DFT results

Task: estimate the GW (G₀W₀@r2SCAN) result for rhombohedral Si$_{2}$O$_{3}$NH [R3m] (start: r²SCAN).
Answer: calculated E$_{g}$ 8.38 eV

Task: estimate the DFT-r2SCAN result for the (111) surface of Co2Si [I4/mcm].
Answer: surface energy 2.18 J/m²

Task: estimate the DFT-r2SCAN result for monoclinic PdZrO$_{3}$ [C2].
Answer: magnetization M 0.00 μB per atom

Q: What does r2SCAN+rVV10 give for tetragonal Mn$_{5}$S$_{8}$ [P-4]?
A: The volume is 18.7 A^3/atom.

Task: estimate the DFT-r2SCAN result for La3V4O12 [P21/m].
Answer: density 5.95 g/cc, formation energy ΔE$_{cp}$ relative to the most competing phases 46 meV per atom, E$_{coh}$ 6.56 eV atom⁻¹ and density of states at the Fermi level 0.08 per eV per atom

Q: What does DFT-r2SCAN give for trigonal LiTi$_{2}$Co$_{2}$Rh$_{4}$Sn$_{3}$ [P-3m1]?
A: The compression modulus is 170 GPa.

Q: What does DFT-r2SCAN give for monoclinic Zn$_{3}$WO$_{6}$ [C2/c]?
A: The calculated E$_{g}$ is 2.65 eV.

Q: What does r2SCAN+rVV10 give for the (010) surface of Cu2SnS3 [Cc]?
A: The surface energy is 0.59 J/m².

Q: What does DFT-r2SCAN give for orthorhombic Sn$_{3}$Ge(012) [Pmma] (remark: perhaps lowered by a distortion)?
A: The surface energy is 0.68 J/m².

Q: What does r2SCAN+rVV10 give for monoclinic Ta$_{3}$SiBi$_{2}$ [C2/m]?
A: The density is 12.59 g/cc, the formation energy ΔE$_{cp}$ relative to the most competing phases is 226 meV per atom, the E$_{coh}$ is 5.92 eV atom⁻¹ and the density of states at the Fermi level is 0.46 per eV per atom.

Q: What does DFT-r2SCAN give for trigonal ZnScO [P-3] (remark: the magnetic order is undecided)?
A: The maximum magnetic moment on an individual atom is 0.22 μ_B, the magnetisation μ$_{0M}$ is 0.02 T, the magnitude of the spin polarization at the Fermi level is 12 % and the E(lowest non-FM order) − E(FM) is 0.0 meV per magnetic atom.

Q: What does DFT-r2SCAN give for CuScZrS4 [Imma]?
A: The magnetization M is 0.00 μB per atom.

Q: What does DFT-r2SCAN give for orthorhombic ZrPd$_{2}$Pt [Cmcm]?
A: The volume is 16.1 A^3/atom.

Task: estimate the DFT-r2SCAN result for monoclinic Ga$_{7}$Ge$_{2}$ [C2/m].
Answer: density 5.66 g/cc, E$_{coh}$ 3.01 eV atom⁻¹ and density of states at the Fermi level 0.182 per eV per atom

Task: estimate the r2SCAN+rVV10 result for triclinic BiMoSbSe$_{5}$ [P1].
Answer: calculated E$_{g}$ 0.25 eV

Q: What does DFT-r2SCAN give for Li5Fe4Co2As6 [Cmm2]?
A: The E$_{form}$ is -0.42 eV atom⁻¹.

Q: What does DFT-HSE06 give for orthorhombic HgF$_{2}$ [Cmce]?
A: The calculated E$_{g}$^dir is 2.78 eV.

Q: What does DFT-r2SCAN give for Ta3B [P-3m1]?
A: The magnetization M is 0.00 μB per atom.

Q: What does DFT-r2SCAN give for SrGa2Sn3 [P6522]?
A: The volume is 29.1 A^3/atom.

Task: estimate the DFT-r2SCAN result for orthorhombic CuCr$_{4}$VS$_{8}$ [Pmma].
Answer: shear modulus G 41 GPa and E 109 GPa

Q: What does r2SCAN+rVV10 give for PbIn2Te4 [P4/nbm]?
A: The E$_{form}$ is -0.41 eV atom⁻¹.

Task: estimate the DFT-r2SCAN result for orthorhombic Li$_{5}$CaF$_{7}$ [Cmcm].
Answer: calculated E$_{g}$ 8.39 eV

Task: estimate the DFT-HSE06 result for monoclinic MgCdGe$_{2}$P$_{4}$ [Pc].
Answer: E$_{form}$ -0.27 eV atom⁻¹

Task: estimate the DFT-r2SCAN result for monoclinic NiTi$_{6}$N$_{7}$ [C2/m].
Answer: calculated E$_{g}$ 0.00 eV

Q: What does DFT-r2SCAN give for hexagonal MoRe$_{4}$C$_{3}$(10-10) [P-6m2]?
A: The surface energy is 3.69 J/m².

Q: What does r2SCAN+rVV10 give for monoclinic Mg$_{2}$Fe$_{2}$Se$_{5}$ [C2/m]?
A: The density is 4.44 g/cc, the formation energy ΔE$_{cp}$ relative to the most competing phases is 118 meV per atom and the E$_{coh}$ is 3.74 eV atom⁻¹.

Experimentally, Fe5SiB2 (I4/mcm) has a band gap of 0 eV (metallic, no gap).
Q: What does r2SCAN+DMFT at 600 K with a fixed double counting, paramagnetic give for tetragonal Fe$_{5}$SiB$_{2}$ [I4/mcm] (double counting: fixed, bands: r2scan, kelvin: 600)?
A: The E$_{g}$ (DMFT, paramagnetic) is 0.0 eV, the largest long-lived local moment along one axis in paramagnetic DMFT is 0.57 μ_B and the max. local √⟨m_z²⟩ (DMFT) is 1.79 μ_B.

Measurements on NbO2F (alloy, Pm-3m) find a band gap of 3.1 eV (diffuse reflectance).
Q: What does DD-RSH-CAM with spin-orbit coupling give for orthorhombic NbO$_{2}$F [Imma]?
A: The calculated E$_{g}$ is 4.64 eV.

Task: estimate the r2SCAN+rVV10 result for NiP2Se7 [P-1].
Answer: volume 25.6 A^3/atom

In the lab, TiMn2 (P63/mmc) shows a volume of 13.38 Å³/atom (diffraction).
Task: estimate the DFT-r2SCAN result for tetragonal TiMn$_{2}$ [I4/mmm].
Answer: volume 14.6 A^3/atom

Q: What does r2SCAN+rVV10 give for orthorhombic BaBiS$_{2}$F [Pmn2$_{1}$]?
A: The magnetization M is 0.00 μB per atom.

Q: What does DFT-r2SCAN give for orthorhombic Sc$_{2}$ZrTaN$_{5}$ [Cmc2$_{1}$]?
A: The calculated E$_{g}$^dir is 0.57 eV.